DFT results

cubic zinc sulfide, at 6 GPa | PET-OMAD-S (machine-learned potential) | atomic volume: 18.0 Å3/atom; vs observed: ZnS (F-43m) at ambient pressure: volume 19.84 Å³/atom (diffraction)
tetragonal osmium dioxide in P4_2/mnm, no. 136, (001)-plane biaxial strain: +2% | DFT (PBEsol) | lowest optical phonon frequency at Γ (imaginary shown as negative): 154.4 cm-1
wurtzite zinc telluride in P6_3mc, no. 186 | DFT (r2SCAN) | electron band mass: 0.12 m_0; vs observed: ZnTe (F-43m): electron mass 0.12 m_e (weighted average over directions)
B2 rhodium aluminide, at 4.5 GPa | PET-OMAD-S (machine-learned potential) | atomic volume: 12.8 Å3/atom
antifluorite sodium selenide | mBJ | electron band mass: 0.37 m_0
hexagonal LaGa2 in P6/mmm, no. 191 | DFT (PBEsol) | C13: 39.81 GPa | C33: 105.4 GPa | C44: 59.89 GPa | Poisson's ratio (Hill): 0.195 | aggregate compressional wave velocity VP: 4.722 km/s | transverse acoustic velocity vT in polycrystalline form: 2.907 km/s
rutile tin dioxide, (001)-plane biaxial strain: +1.5% | AM05 | theoretical electronic band gap: 0.20 eV; vs observed: unstrained SnO2 (rutile, P42/mnm): band gap 3.7 eV
cubic zinc oxide in F-43m, no. 216, +2% uniaxial strain parallel to [001] | DFT (PBEsol) | aggregate compressional wave velocity VP: 5.868 km/s | transverse acoustic velocity vT in polycrystalline form: 2.609 km/s | Debye temperature from elastic wave velocities: 385.0 K; vs observed: unstrained ZnO (P63mc): longitudinal speed of sound 6.33 km/s, transverse speed of sound 2945 m/s (single crystal, thickness shear mode), Debye temperature 415 K